Ti3Mo2 (I4/mmm) | PBEsol | average volume per atom 15.7 Å^3/atom
SiC (Imm2), at 10 GPa | PET-MAD-S 1.6 (machine-learned potential) | average volume per atom 10.3 Å^3/atom [measured: SiC (R3m) at ambient pressure: volume 10.35 Å³/atom (diffraction)]
PtSnSeS2 (C2/m) | optB88-vdW | average volume per atom 25.5 Å^3/atom
B4PAsSb2 (Pmm2), pressurized to 2 GPa | rSCAN | average volume per atom 15.0 Å^3/atom
YTaN2O (Fmm2) | SCAN | average volume per atom 12.4 Å^3/atom
Rb2ZrCl6 (R-3) | rVV10 | average volume per atom 28.4 Å^3/atom [measured: Rb2ZrCl6 (Fm-3m): volume 29.29 Å³/atom (diffraction)]
BeCN2 (I-4m2) | LDA | average volume per atom 9.1 Å^3/atom
hexagonal close-packed Ba, initial space group Cmcm | PBEsol | average volume per atom 57.7 Å^3/atom [measured: Ba (Im-3m): volume 62.50 Å³/atom (5 K, diffraction)]
CdZn3O4 (R3m) | Hartree-Fock | average volume per atom 13.2 Å^3/atom
CuInTe2 (I-42d) | PET-OMat-S (machine-learned potential) | average volume per atom 31.2 Å^3/atom [measured: volume 29.33 Å³/atom (diffraction)]
chalcopyrite MgSiAs2, biaxial ε∥ = -3%, (001) plane | LDA | average volume per atom 22.5 Å^3/atom
Cu3P2 (P-4m2) | HSE06 | average volume per atom 13.9 Å^3/atom
InAl3P4 (P-43m) | PBEsol | average volume per atom 21.6 Å^3/atom
NaAgS (P4/nmm) | PBEsol+D3(BJ) | average volume per atom 18.1 Å^3/atom
Ag2CO3 (P2_1/m), biaxial ε∥ = +1.5%, (010) plane | PBEsol | average volume per atom 12.6 Å^3/atom [measured: unstrained Ag2CO3 (P21/m): volume 12.57 Å³/atom (diffraction)]
Hg2Br3I (Pmm2) | HSE06+D3(BJ) | average volume per atom 33.6 Å^3/atom
HfZrSe2Te2 (Pm) | BEEF-vdW | average volume per atom 30.3 Å^3/atom
YSc2InP (P4/mmm) | MS-B86bl | average volume per atom 25.6 Å^3/atom
Hf2PdGa (Fm-3m) | PBEsol | average volume per atom 17.9 Å^3/atom
InGaBAlP4 (Pm) | HSE06 | average volume per atom 19.2 Å^3/atom
PtAlSn (F-43m) | PBEsol | average volume per atom 19.4 Å^3/atom
SrAu2GeS2Se2 (C2) | PBEsol | average volume per atom 24.9 Å^3/atom
MgNb2Ti (P4/mmm) | MACE-MPA-0 (machine-learned potential) | average volume per atom 18.4 Å^3/atom
ScAlN2 (P4/mmm) | r²SCAN | average volume per atom 10.1 Å^3/atom